rev-vdW-DF2 run on HfPdSe₄ [P2/m], -3% isotropic strain within the (100) plane finished: cell length a = 6.125 angstrom, cell length b = 3.640 angstrom, lattice constant c = 5.983 angstrom, ρ = 7.486 g/cm³, mean NN distance = 2.583 angstrom, distance from palladium to the closest atom in its first coordination shell = 2.545 angstrom
HSE06@PBE run on GaNbS₂Se₂, two-dimensional (2D) nanosheet finished: computed band gap = 0.95 eV
DFT-PBEsol run on Sc3In2N5 [R-3m], +1% uniaxial strain along [0001] finished: cell length a = 3.215 angstrom, lattice constant c = 39.57 angstrom, ρ = 6.109 g/cm³, mean NN distance = 2.266 angstrom, distance from indium to the closest atom in its first coordination shell = 2.311 angstrom, distance from In to its farthest first-shell neighbor = 2.314 angstrom
DFT-PBEsol run on hexagonal ZnS, uniaxially strained by -3.6% along [112̄0], zero transverse strain finished: mean NN distance = 2.290 angstrom, distance from sulfur to the closest atom in its first coordination shell = 2.290 angstrom, distance from S to its farthest first-shell neighbor = 2.299 angstrom
rev-vdW-DF2 run on Cr₂PI [P3m1] finished: mean atomic volume = 19.9 Å³/atom
PET-OMAD-S (machine-learned potential) run on Ir3AgCu4Al8 [Cm], +1% biaxial strain in the (100) plane finished: energy difference ΔE with respect to the unstrained lattice = 2.287 meV atom⁻¹, average in-plane normal stress (+ tensile, − compressive) = 2.480 GPa
DFT-r2SCAN run on ordered In₀.₇₅Sc₀.₂₅N [P3m1] (remark: without LO-TO splitting) finished: highest Γ-point phonon frequency = 626 1/cm
DFT-PBE run on KSrFe₄As₄ [C2/m], +0.5% strain applied along the [001] axis finished: electronic density of states near the Fermi level (within about 0.2 eV) = 0.878 states/eV per atom
DFT-PBE run on BaTiO3 [Amm2], +3% uniaxial strain along [010], other dimensions held finished: one-third of the trace of the high-frequency dielectric tensor = 5.370, zero-frequency electronic refractive index (directional average) = 2.317 [observed: unstrained BaTiO3 (P4mm): electronic permittivity = 5.76 (approximate, square of visible refractive index 2.4); unstrained BaTiO3 (orthorhombic, Amm2): refractive index = 2.395 (at 589 nm, least principal value)]
DFT-PBEsol run on ideal β-cristobalite GeO₂ [Fd3̄m] finished: static k value = 5.8 [observed: GeO2 (phase not stated): static permittivity = 7.44 (in the basal plane, 298 K, infrared)]
DFT-PBE run on NiAu₂O₄ [I4₁/a], +0.5% isotropic strain within the (001) plane (remark: doubtful) finished: electronic density of states near the Fermi level (within about 0.4 eV) = 0.427 states/eV per atom
PBE+D3(BJ) run on 1T-NbSe₂ (remark: without LO-TO splitting) finished: highest Γ-point phonon frequency = 310 1/cm
MACE-MPA-0 (machine-learned potential) run on La₂ScInO₆ [P4/mmm] finished: ΔE_f = -2.93 eV/atom
SCAN run on NaBiTiSnO₆ [R3], -1% strain applied along the [112̄0] axis finished: electron band mass = 0.74 m₀
DFT-PBEsol run on Li₂NbBiO₆ [R3], -1% isotropic strain within the (0001) plane finished: energy difference ΔE with respect to the unstrained lattice = 1.676 meV atom⁻¹, average in-plane normal stress (+ tensile, − compressive) = -1.604 GPa
rev-vdW-DF2 run on WReTe₄ [P6̄m2], at 4 gigapascals finished: mean atomic volume = 23.5 Å³/atom
SevenNet-0 (machine-learned potential) run on MnPtPdNi₅ [Pmmm] finished: B_0 = 173 GPa
CHGNet 0.3.0 (machine-learned potential) run on cubic double perovskite Sr₂CrReO₆, -1.5% isotropic strain within the (111) plane finished: mean atomic volume = 12.2 Å³/atom
LAK run on TiNbGe₂ [Cmmm], at 10 gigapascals finished: electronic density of states near the Fermi level (within about 0.2 eV) = 0.416 states/eV per atom, mean carrier speed at the Fermi energy = 4.676 10⁵ m/s
DFT (LDA) run on NaNbO₃ [R3m], +3.6% isotropic strain within the (112̄0) plane finished: computed band gap = 2.42 eV [observed: unstrained NaNbO3 (Pbcm): band gap = 3.78 eV (295 K, spectroscopic ellipsometry)]
SevenNet-l3i5 (machine-learned potential) run on B₂NP [P3m1] (remark: doubtful: it relaxed to a cell whose proportions differ from the given one's by over 8%; without LO-TO splitting) finished: highest Γ-point phonon frequency = 1040 1/cm
DFT (LDA) run on MnFe2Pd4Pt5 [Pmm2] finished: electronic density of states near the Fermi level (within about 0.4 eV) = 1.022 states/eV per atom, spin polarization near E_F = -20.61 %, maximum local spin moment = 3.543 μ_B
DFT-PBE run on ceria (CeO₂) [Fm3̄m], +3% strain applied along the [111] axis finished: cell length a = 5.482 angstrom, ρ = 6.947 g/cm³, mean NN distance = 2.353 angstrom, distance from oxygen to the closest atom in its first coordination shell = 2.353 angstrom, distance from O to its farthest first-shell neighbor = 2.435 angstrom, mean lateral strain ε_lat = -1.026 % [observed: unstrained CeO2 (Fm-3m): density = 7.3 g/cm³ (given as specific gravity); unstrained CeO2 (cerianite, Fm-3m): a = 5.411 Å]
DFT-r2SCAN run on PtNiGeSi [Pmn21], +1.5% shear strain between [100] and [010] finished: electronic density of states at the Fermi level N(E_F) = 0.286 states/eV per atom
DFT-PBE run on Ba₂ZrNbO₆ [P4/mmm] finished: electronic density of states near the Fermi level (within about 0.2 eV) = 0.234 states/eV per atom
DFT-PBE run on InGa₂Al₃N₆ [Cm], +2.4% biaxial strain parallel to (010), zero out-of-plane strain finished: computed minimum direct energy gap = 1.574 eV
PBE+U run on KEu2GaP2 [Ibam] finished: mean atomic volume = 27.2 Å³/atom
rev-vdW-DF2 run on MgSn2GeO4 [Cm], at 1 GPa finished: hole conductivity effective mass (directional harmonic mean) = 2.254 m₀
DFT-PBEsol run on CaIr2As2 [I4/mmm] finished: ΔE_f = -0.53 eV/atom
DFT (LDA) run on FeCo₂Ni [P4/mmm], +1% strain applied along the [100] axis finished: magnetization M = 1.47 μB per atom
DFT-PBEsol run on KScZr₂O₆ [Amm2], keeping the KScTi₂O₆ lattice finished: hole conductivity effective mass (directional harmonic mean) = 1.580 m₀
LDA (VWN) run on Mo₂Re [Fmmm], +2% isotropic strain within the (001) plane finished: electronic density of states near the Fermi level (within about 0.2 eV) = 0.904 states/eV per atom, mean carrier speed at the Fermi energy = 6.386 10⁵ m/s